DFT results

| Compound | Space group | Case | Method | Remark | Result | experiment |
|---|---|---|---|---|---|---|
| ScMgPdAl | F-43m | - | GGA-PBEsol | - | heat of formation -0.58 eV per atom | - |
| rosiaite (PbSb2O6) | - | - | r²SCAN | - | theoretical density 6.85 g/cm^3; signed distance to the hull of all other phases (positive above) -82 meV/atom; cohesive energy per atom 4.32 eV per atom | - |
| M-NdTaO4 | - | - | r2SCAN, at 300 K with vibrations | - | mean atomic volume at T = 300 K (r²SCAN, lattice vibrations included) 13.43 Å³/atom | volume = 13.12 Å³/atom (diffraction) |
| NiGeSe | Pmn21 | - | r2SCAN+rVV10 | - | total magnetic moment per atom 0.00 μB/atom | - |
| TlScTe2 | R-3m | - | HSE | - | computed lowest direct bandgap 1.09 eV | - |
| MgCd2P2 | P-3m1 | - | r²SCAN | - | largest principal effective mass of holes 0.97 mₑ; splitting between the top two valence bands at the VBM 0.16 eV; minimum energy separation to the next conduction band for states near the CBM 1.36 eV; minimum splitting between the top two valence bands near the VBM 0.00 eV; splitting between the spin-up and spin-down conduction band minima 0.00 eV; abs(Ev↑ − Ev↓) 0.00 eV | - |
| 2H-LiTaSe2 | P63/mmc | - | r²SCAN | without LO-TO splitting | highest phonon wavenumber at q = 0 (without LO–TO splitting) 399 cm-1 | - |
| BaHI | P4/nmm | - | HSE | - | computed band gap 3.56 eV | - |
| YbNiAl4 | Cmcm | - | GGA-PBEsol | - | room-temperature resistivity 10.9 micro-ohm cm | - |
| Ba(N3)Cl | P21/m | - | r2SCAN+rVV10 | - | volume per atom 18.9 Å³/atom | - |
| TlSr2NbO6 | P21/c | - | r²SCAN | - | heat of formation -2.60 eV per atom | - |
| Sc3P | Pnma | - | GGA-PBEsol | - | fully quasi-harmonic average linear thermal expansivity at 300 K using the PBEsol functional 10.7 10⁻⁶/K; magnitude ratio of negative to positive mode contributions to the CTE at 300 K (PBEsol) 0.0 %; PBEsol-calculated average linear TEC mismatch with a 8 × 10⁻⁶ K⁻¹ target in the range 300–1000 K 3.2 10⁻⁶/K | - |
| RbCdAs3O6 | Pbcm | - | the static χ⁽²⁾, static, by perturbation theory | - | directional maximum of static d_SHG for like polarizations 0.00 pm/V; powder d_eff in the static limit 0.00 pm/V | - |
| PdGaSb | F-43m | - | r²SCAN | - | total magnetic moment per atom 0.00 μB/atom | - |
| K3VO4 | P213 | gap: G0W0 | the Bethe-Salpeter equation (on r2SCAN's bands) | - | Bethe-Salpeter binding energy Eb of the first singlet exciton 3.016 eV; energy of the first non-dark singlet exciton relative to the lowest singlet 312 meV; energy of the lowest singlet exciton relative to the lowest triplet 318.7 meV | - |
| LuCu3Ga2 | Cmmm | - | r²SCAN | - | volume per atom 15.0 Å³/atom | - |
| LiCaSi | P-6m2 | - | r2SCAN+rVV10 | - | theoretical density 1.99 g/cm^3; cohesive energy per atom 3.27 eV per atom; DOS at EF 0.103 per eV per atom | - |
| Sn5Sb4Te3 | P3m1 | - | r2SCAN+rVV10 | - | theoretical density 6.75 g/cm^3; signed distance to the hull of all other phases (positive above) 36 meV/atom; cohesive energy per atom 3.11 eV per atom; DOS at EF 0.44 per eV per atom | - |
| Zr5Al3 | P63/mcm | - | r2SCAN+rVV10 | - | volume per atom 20.7 Å³/atom | - |
| NiSbTe | P3m1 | - | r²SCAN | - | theoretical density 7.43 g/cm^3; signed distance to the hull of all other phases (positive above) 47 meV/atom; cohesive energy per atom 3.34 eV per atom; DOS at EF 0.36 per eV per atom | - |
| LiNbSiAs | P4/nmm | - | r²SCAN | - | volume per atom 15.3 Å³/atom | - |
| LiNiN | P-6m2 | - | GGA-PBEsol | - | theoretical density 3.56 g/cm^3; DOS at EF 0.54 per eV per atom | - |
| KAlTe2 | I-42d | - | a calculation of effective masses (r2SCAN on HSE06's structure, without spin-orbit coupling) | - | effective hole mass mh* along the direction of smallest mass 0.46 mₑ; largest principal effective mass of holes 1.05 mₑ; splitting between the top two valence bands at the VBM 0.56 eV; minimum energy separation to the next conduction band for states near the CBM 0.47 eV; r2SCAN minimum direct VB1–VB2 splitting near the VBM 0.48 eV | - |
| Mg2Zr2C | P-3m1 | - | r²SCAN | - | total magnetic moment per atom 0.00 μB/atom | - |
| Sc2Ag2C | P-3m1 | - | r²SCAN | - | total magnetic moment per atom 0.00 μB/atom | - |
| WO3 | Pm | - | r2SCAN+U | - | volume per atom 13.9 Å³/atom | WO3 (P21/c): volume = 13.24 Å³/atom (diffraction) |
| SbBr2F | Cm | - | r2SCAN+rVV10 | without LO-TO splitting | highest phonon wavenumber at q = 0 (without LO–TO splitting) 386 cm-1 | - |
| BaPtO2 | Cmcm | - | r²SCAN | - | theoretical density 7.80 g/cm^3; signed distance to the hull of all other phases (positive above) 47 meV/atom; cohesive energy per atom 5.14 eV per atom | - |
| double perovskite Sr2AlSbO6 | - | - | HSE | - | total magnetic moment per atom 0.00 μB/atom | - |
| Rh2GaAl | P4/mmm | - | r²SCAN | - | heat of formation -0.95 eV per atom | - |
| TiFeOsSi | P4/nmm | - | HSE | - | computed lowest direct bandgap 0.96 eV | - |
| Nb3AsTe3 | P63/m | - | r2SCAN+rVV10 | - | total magnetic moment per atom 0.00 μB/atom | - |